Calculated properties

TiNbTa4C6 in #12 by r²SCAN → volume per atom 11 A^3/atom
Cu2ZrTe3 in #12, at p = 6 GPa by HSEsol → volume per atom 22 A^3/atom
CdSn2Se2Te in #156, -1.5% isotropic strain within the (0001) plane by PBEsol → volume per atom 26 A^3/atom
AsB3O6 in #5 by r²SCAN → volume per atom 11 A^3/atom
BaSrCl4 in #129, 2/2 SL by PET-MAD-S 1.6 (machine-learned potential) → volume per atom 31 A^3/atom
HfNb3S6 in #148 by r²SCAN → volume per atom 21 A^3/atom
RuAl in #59 by AM05 → volume per atom 14 A^3/atom; vs experimental value: RuAl (Pm-3m): volume 13.39 Å³/atom (diffraction)
YTiN2 in #12 by HSE06 → volume per atom 12 A^3/atom
LaAgO in #129 by HISS → volume per atom 22 A^3/atom
Zn7S5Te2 in R3m by PET-MAD-S 1.6 (machine-learned potential) → volume per atom 22 A^3/atom
elpasolite Cs2KScCl6 in Fm-3m by HSE06 → volume per atom 33 A^3/atom
AgTaF6 in #166 by LDA → volume per atom 13 A^3/atom; vs experimental value: AgTaF6 (P42/mcm): volume 14.98 Å³/atom (diffraction)
LuScCS in #160 by HSE06 → volume per atom 16 A^3/atom
Sr2CuPbTe4 in #10 by HSE06 → volume per atom 34 A^3/atom
PtB in #12 by LDA → volume per atom 11 A^3/atom; vs experimental value: PtB (P63/mmc): volume 9.91 Å³/atom (diffraction)
Ti4N2AsSb in P-6m2 by PBEsol → volume per atom 13 A^3/atom